DFT results

Measurements on LiAg2Sn (Fm-3m) find a volume of 17.90 Å³/atom (293 K, diffraction). According to MACE-MPA-0 (machine-learned potential), LiAg₂Sn [P4/mmm] has an average volume per atom of 18.8 A^3/atom. At the r²SCAN level, Mg2PdAl [F-43m] shows an average volume per atom of 16.4 A^3/atom.